DFT results

compound, symmetry, experiment, method, V/N [Å³ per atom]
InGa₂Sn₃, I-4m2, -, DFT (PBE), 25.5
SiO2, P6222, volume 13.23 Å³/atom (diffraction), DFT (PBE), 14.2
AlIn₃P₂AsSb, Pmm2, -, PET-OMat-S (machine-learned potential), 28.0
NiCuAl₃, P3m1, -, DFT (PBEsol), 14.0